{"compound": "Pb₄SnSe₄Te (010) surface", "space_group": "Cm, No. 8", "system": "6.5 Å film", "method": "r²SCAN", "calculated lowest direct band-gap energy E_dir [eV]": 0.864, "measured": "bulk Pb4SnSe4Te (alloy, Fm-3m): band gap 0.14 eV (300 K, handbook value)"}